Formula, Space group, System, Method, Remark, Result, experiment
Li2O, "Fm-3m, No. 225", -, LDA, -, lowest ω_opt(Γ) (< 0 if imaginary) 475.8 cm^-1, -
HfRh2Ga, "Immm, No. 71", -, r2SCAN, -, DOS near EF (about ±0.4 eV) 0.274 states/eV per atom, -
InGaN2, "Cm, No. 8", -, evGW0@PBEsol, -, calculated energy band gap 1.29 eV, "In0.5Ga0.5N (alloy, wurtzite, P63mc): band gap = 1.75 eV (film, 295 K, optical absorption)"
MgC2, P42/mnm, -0.5% biaxial strain in the (001) plane, M06-2X, -, calculated lowest direct band-gap energy E_dir 6.728 eV, -
BiSb3S4F4, "Pm, No. 6", -, LDA, -, formation energy per atom -1.26 eV/atom, -
MgAu2ZnSn, "P3m1, No. 156", -, AM05, doubtful: it includes the strain energy of another functional's geometry, formation energy per atom -0.29 eV/atom, -
V4Se3S5, Cm, -, rVV10, -, formation energy per atom -0.85 eV/atom, -
BaCaCu2Zn2, "P-3m1, No. 164", -, PBEsol, -, formation energy per atom -0.12 eV/atom, -
SrCaAuSb, "F-43m, No. 216", -, N12, -, mean atomic volume 27.5 Å3/atom, -
CsRb2Ir3S6, Cm, -1% biaxial strain in the (001) plane, PBEsol, -, lowest ω_opt(Γ) (< 0 if imaginary) 72.48 cm^-1, -
Ni5Pd3Ag2, C2, -, SevenNet-l3i5 (machine-learned potential), -, bulk modulus K 162 GPa, -
Cu2B2STeSe2, "C2, No. 5", -, r2SCAN, -, harmonic average of the effective mass of holes over crystal directions 0.288 m₀; highest Γ-point phonon frequency of the simulation cell 599.1 cm^-1; Cu2B2SSe3–Cu2B2STe3 mixing energy (C2 endmembers as reference) 16.11 meV atom⁻¹, -
In2Al3As5, "I-4m2, No. 119", -, PET-MAD-S 1.6 (machine-learned potential), -, lowest ω_opt(Γ) (< 0 if imaginary) 49.67 cm^-1, -
AgTaNbMo3, "Cmm2, No. 35", -, PBEsol, without LO-TO splitting, highest phonon wavenumber at q = 0 (without LO–TO splitting) 240 cm^-1, -
In2AlP2As, "Cm, No. 8", -, LDA, -, mean atomic volume 24.0 Å3/atom, -
Mg4Cd2Te3S3, "P1, No. 1", -, r2SCAN, without LO-TO splitting, highest phonon wavenumber at q = 0 (without LO–TO splitting) 346 cm^-1, -
Pb3Se2Te, "P2_1/m, No. 11", -, GW (G0W0 from r2SCAN), -, calculated energy band gap 0.95 eV, -
Na2CaSnCl6, R3, -, TASK, -, harmonic average of the effective mass of holes over crystal directions 3.085 m₀, -
HfTaNb2C4, "Cmmm, No. 65", -, HSE06, -, calculated energy band gap 0.00 eV, -
Hf2IrSi2, "Immm, No. 71", -, SevenNet-0 (machine-learned potential), -, formation energy per atom -0.96 eV/atom, -
Sc3AgIn2, P4/mmm, -, PET-OMat-S (machine-learned potential), without LO-TO splitting, highest phonon wavenumber at q = 0 (without LO–TO splitting) 198 cm^-1, -
MgAgAlTe3, "Cm, No. 8", -, HSE06, -, crystallographic density Dx 4.705 g/cm³; mean nearest-neighbour (NN) spacing 2.668 angstrom; cell parameter a 14.86 angstrom; b lattice parameter 4.427 angstrom; c lattice constant 6.453 angstrom; lattice angle β of the conventional cell 115.7 deg, -
LiAsF6, "C2/m, No. 12", -, PBEsol, -, conduction-band effective mass 1.18 m₀, -
MgGa2HfO6, "R3, No. 146", -, AK13, -, mean clamped-ion dielectric constant 3.705; direction-averaged n(0) 1.925; birefringence n∥ − n⊥ relative to the optic axis -0.043, -